First-principles data

Q: What does HSE06 give for Ta3Mo2 (space group R-3m, no. 166)?
A: The atomic volume is 16.9 Å³ per atom.

Q: What does HISS+SOC give for CsCuC2 (space group P4/mmm, no. 123)?
A: The atomic volume is 28.5 Å³ per atom.

Q: What does PET-OMat-S (machine-learned potential) give for Ta3Sn (space group Pm-3n) (-1.2% biaxial strain in the (001) plane)?
A: The atomic volume is 18.6 Å³ per atom.
In experiments on unstrained Ta3Sn (Pm-3n), the volume is 18.36 Å³/atom (diffraction).

Task: estimate the rev-vdW-DF2 result for AgPbTeF (space group P4/nmm) (at 6 GPa).
Answer: atomic volume 21.2 Å³ per atom

Q: What does LDA give for MgAg2SiS4 (space group P-42m, no. 111)?
A: The atomic volume is 20.7 Å³ per atom.

Q: What does SevenNet-0 (machine-learned potential) give for Hf3C2P (space group P-3m1, no. 164)?
A: The atomic volume is 14.3 Å³ per atom.

Task: estimate the HSE06 result for PtNiCoAl3 (space group P4mm).
Answer: atomic volume 12.4 Å³ per atom

Q: What does r2SCAN give for Ba2SiGeSe6 (space group C2, no. 5)?
A: The atomic volume is 29.7 Å³ per atom.

Task: estimate the PET-MAD-S 1.6 (machine-learned potential) result for MgCdSi2P4 (space group I-4, no. 82) (-2.4% biaxial strain in the (001) plane).
Answer: atomic volume 20.7 Å³ per atom

Task: estimate the PBEsol result for CaC2-III (space group C2/m).
Answer: atomic volume 15.6 Å³ per atom
Experiment gives CaC2 (P-1) a volume of 16.32 Å³/atom (diffraction).

Task: estimate the TM result for KMg2Cd2Bi3 (space group R-3m, no. 166).
Answer: atomic volume 31.3 Å³ per atom

Q: What does PET-OMat-S (machine-learned potential) give for MgSn2WO6 (space group R3) (remark: doubtful)?
A: The atomic volume is 13.6 Å³ per atom.

Task: estimate the PBEsol result for ordered GaP0.8Sb0.2 (space group Imm2, no. 44).
Answer: atomic volume 21.6 Å³ per atom

Task: estimate the PBEsol result for CsC2O2 (space group C2/m, no. 12).
Answer: atomic volume 18.7 Å³ per atom

Task: estimate the LDA result for BiO2 (space group C2/c, no. 15) (+2% uniaxial strain along [001]).
Answer: atomic volume 14.1 Å³ per atom
When unstrained BiO2 (C2/c) is measured, the volume is 13.98 Å³/atom (diffraction).

Q: What does PBE0 give for Rb2Zn2AsSb (space group P-6m2)?
A: The atomic volume is 31.5 Å³ per atom.

Q: What does SevenNet-0 (machine-learned potential) give for Ga5N2As2Sb (space group R3m, no. 160) (+2% biaxial strain in the (0001) plane)?
A: The atomic volume is 20.4 Å³ per atom.

Q: What does sX-LDA give for ordered Sn0.5Ge0.5S2 (space group I-4, no. 82) (+4.5% biaxial strain in the (100) plane)?
A: The atomic volume is 25.8 Å³ per atom.

Q: What does r2SCAN give for Mo2RhAl (space group Pmmm, no. 47)?
A: The atomic volume is 14.8 Å³ per atom.

Task: estimate the PBEsol result for BaRuAs (space group P4/nmm, no. 129).
Answer: atomic volume 27.6 Å³ per atom

Task: estimate the GFN1-xTB (tight binding) result for Si (space group P2_1/m, no. 11) (at 8 GPa).
Answer: atomic volume 20.8 Å³ per atom
Experimentally, Si (Fd-3m) at ambient pressure has a volume of 20.02 Å³/atom (diffraction).

Task: estimate the PBEsol result for ScNbS4 (space group P2/c, no. 13).
Answer: atomic volume 20.4 Å³ per atom

Task: estimate the WC result for LaCuAuGe2 (space group I-4m2).
Answer: atomic volume 19.2 Å³ per atom

Q: What does PET-MAD-S 1.6 (machine-learned potential) give for LiCN (space group Pnma, no. 62) (remark: doubtful: it relaxed to a cell whose proportions differ from the given one's by over 8%)?
A: The atomic volume is 17.5 Å³ per atom.
As measured, it has a volume of 17.69 Å³/atom (diffraction).